SevenNet-0 (machine-learned potential) predicts that GeSi4 in R3m (+3% uniaxial strain along [0001], other dimensions held) has a strain energy per atom of 8.094 meV per atom and a longitudinal stress in uniaxial tension (+) or compression (−) of 3.972 GPa. Tersoff (force field) gives 2H-SiC (under biaxial strain of -0.5% in the (0001) plane) a volume of 10.0 Å^3/atom. In the lab, unstrained SiC (P63mc) shows a volume of 10.34 Å³/atom (diffraction). rVV10 gives Ru2NbCN2 in Pm (on the lattice of Ta2NbCN2) a calculated band gap Eg of 0.00 eV. SevenNet-0 (machine-learned potential) predicts that Cu5Ta3 in P-6m2 has a minimum optical phonon frequency ω_min at the Γ point (imaginary modes negative) of -39.72 cm-1. PBEsol gives orthorhombic Ta2WSi3 in Cmcm a calculated density of 10.94 g/cm^3, an average distance from each atom to its closest neighbor of 2.494 Å, a lattice parameter along the a axis of 4.994 Å, a b-axis lattice constant of 15.57 Å, a length of lattice vector c of 4.918 Å and a ⟨d⟩ from the Si site to its 6 NNs of 2.559 Å. PBE+D3(BJ) gives monoclinic ordered Bi2S1.5Te1.5 in Cm a lattice parameter along the a axis of 19.41 Å, a b-axis lattice constant of 4.195 Å, a length of lattice vector c of 7.248 Å, a calculated density of 7.461 g/cm^3, an average distance from each atom to its closest neighbor of 2.926 Å and an angle β between the conventional lattice vectors a and c of 97.28 °. LDA gives PbCdTe2 in P3m1 a calculated band gap Eg of 0.54 eV. r²SCAN predicts that K2SnBrClI4 in I4mm has an E_form of -1.26 eV per atom. r²SCAN gives hexagonal Li2V3TeO8 in P63mc a magnetic moment per atom of 0.00 μ_B/atom. r²SCAN gives In3PAs2 in C2 (C2 order with 56% unlike pairs) an E_form of -0.39 eV per atom. PBEsol gives orthorhombic Mg2NiCd2Zn in F222 (+2% uniaxial strain parallel to [100]) an average DOS within approximately ±0.4 eV of the Fermi level of 0.302 states/eV per atom, a strain energy per atom of 0.994 meV per atom and a longitudinal stress in uniaxial tension (+) or compression (−) of 1.336 GPa. PBE+D2 predicts that MnP-type FeP in Pnma has a maximum site-projected spin moment of 0.611 Bohr magnetons. Experimentally, it has an ordered moment of 0.41 μB (MnP type, for Fe, double-helix order). PBEsol gives rhombohedral ordered Mg0.5Zn0.5O in R-3m (under uniaxial strain of +3% in the [11-20] direction, other dimensions fixed) (remark: without LO-TO splitting) a highest optical phonon frequency at Γ of 592 cm-1. PET-OMat-S (machine-learned potential) predicts that fcc Ca has a volume of 42.0 Å^3/atom. When Ca (Fm-3m) is measured, the volume is 43.34 Å³/atom (diffraction). PBE predicts that ScHf2Nb in Pmm2 (+0.75% biaxial strain in the (001) plane) has a volume of 21.7 Å^3/atom. r2SCAN+rVV10 gives monoclinic Sn4S2TeSe in Pm a calculated band gap Eg of 0.50 eV. PBE gives Ru in Fm-3m a bulk modulus K of 307 GPa. In experiments on Ru (P63/mmc), the bulk modulus is 320.8 GPa (298 K, isothermal). PBEsol gives trigonal ordered Ge0.75Si0.25 in P3m1 a volume of 21.9 Å^3/atom. LDA predicts that orthorhombic ordered WS1.5Te0.5 in Pmc21 (remark: doubtful) has a CBM effective mass of 0.54 m₀. PBEsol gives tetragonal AgCu2Al3 in P4/mmm an E_form of -0.12 eV per atom. RPBE predicts that tetragonal WS3 in P4/nmm (remark: doubtful: it includes the strain energy of another functional's geometry) has a relative energy E_rel (reference: P6/mmm structure) of -62.36 meV per atom. SevenNet-0 (machine-learned potential) gives tetragonal Ni3AgIn2 in I4mm a G_Hill of 20.12 GPa, an isotropic Young's modulus in the Voigt–Reuss–Hill (VRH) scheme of 56.88 GPa, a second-order elastic constant C11 of 139.4 GPa, a second-order elastic constant C12 of 81.69 GPa, a second-order elastic constant C13 of 99.83 GPa and a second-order elastic constant C33 of 145.6 GPa. PBEsol gives tetragonal Pd2PtNi5 in P4/mmm a magnetic moment per atom of 0.55 μ_B/atom. PBE gives Al3GaN4 in P3m1 a CBM effective mass of 0.28 m₀. PBEsol predicts that tetragonal Pb2ZrTiO6 in P4mm has a volume of 13.5 Å^3/atom. PET-OMat-S+D3(BJ) (machine-learned potential) predicts that monoclinic HfMoO5 in Pm (under biaxial strain of +3% in the (001) plane) has a strain energy per atom of 18.85 meV per atom and a direction-averaged in-plane stress σip (positive for tension) of 6.753 GPa. PET-OMat-S (machine-learned potential) gives rhombohedral ordered Mg0.75Zn0.25Se in R-3m a second-order elastic constant C44 of 27.89 GPa, a polycrystalline Poisson's ratio ν (Hill average) of 0.284, a speed of sound (longitudinal, polycrystalline) of 4.673 km s⁻¹, a transverse elastic wave velocity in the polycrystal of 2.565 km s⁻¹ and an elastic Debye temperature θD of 310.8 K. PBE predicts that rhombohedral NbSiC2 in R3m has an average DOS within approximately ±0.4 eV of the Fermi level of 0.414 states/eV per atom. GFN1-xTB (tight binding) gives a 2D sheet of ordered W0.5Mo0.5Se2 (-0.8% equibiaxial in-plane strain) an orientationally averaged effective hole mass (harmonic average) of 0.973 m₀, a strain energy per atom of 1.396 meV per atom and an average in-plane stress (tensile positive) of -0.897 N/m. GLLB-SC gives anti-Ruddlesden-Popper Ca4P2O (under biaxial strain of +2.25% in the (110) plane) a CBM effective mass of 0.34 m₀. PBEsol predicts that monoclinic ordered PtGe0.25Si0.75 in Pm has an average DOS within approximately ±0.2 eV of the Fermi level of 0.248 states/eV per atom. rSCAN predicts that CdMgSSe in P3m1 (+1.5% biaxial strain in the (11-20) plane, other dimensions held) has a calculated minimum direct band gap of 1.628 eV.